| Compound | Space group | Method | Remark | Result | experiment |
|---|---|---|---|---|---|
| La2Te3 | #137 | r2SCAN+rVV10 | - | magnetic moment 0.00 μB per atom | - |
| LiAlO2 | Pmmn | HSE06 | - | atomic volume 8.1 Å³/atom | LiAlO2 (P41212): volume 10.52 Å³/atom (diffraction) |
| Mn7Ir4Ga | I-4m2 | r2SCAN | - | max. atomic moment 3.81 Bohr magnetons; μ_0M_s 0.28 T; absolute spin polarisation at the Fermi level 19 %; energy of the lowest non-ferromagnetic order relative to the ferromagnetic state -394 meV per magnetic atom | - |
| SnCa2 | #194 | r2SCAN | - | magnetic moment 0.00 μB per atom | - |
| CuAgY2O4 | #139 | r2SCAN | - | atomic volume 14.1 Å³/atom | - |
| CaZnHf2N4 | P-3m1 | r2SCAN | - | enthalpy of formation -1.45 eV per atom | - |
| Zn2AsN3 | #36 | r2SCAN | - | enthalpy of formation -0.10 eV per atom | - |
| Fe5WP3(131) surface | #38 | r2SCAN | - | γ_surf 1.25 J/m^2 | - |
| Rh2S3(11-20) surface | #167 | r2SCAN | - | γ_surf 1.15 J/m^2 | - |
| Ga2CuSi2N5 | #5 | r2SCAN | - | atomic volume 10.3 Å³/atom | - |
| CuCoVTiCa | #74 | r2SCAN | the magnetic order is undecided | magnetic moment 0.00 μB per atom | - |
| HfFe2Co2Al8 | C2/m | r2SCAN | - | enthalpy of formation -0.40 eV per atom | - |
| MoO2F | #123 | r2SCAN+rVV10 | - | magnetic moment 0.00 μB per atom | - |
| AuCuGe | #25 | r2SCAN | - | density 10.58 g/cm^3; decomposition energy ΔE_d (compound minus competing phases) 86 meV per atom; cohesive energy 3.68 eV per atom; DOS at the Fermi level 0.27 per eV per atom | - |
| WZr2Se7 | #1 | r2SCAN+rVV10 | - | enthalpy of formation -1.07 eV per atom | - |
| CuBi3 | P-1 | r2SCAN+rVV10 | - | atomic volume 29.4 Å³/atom | - |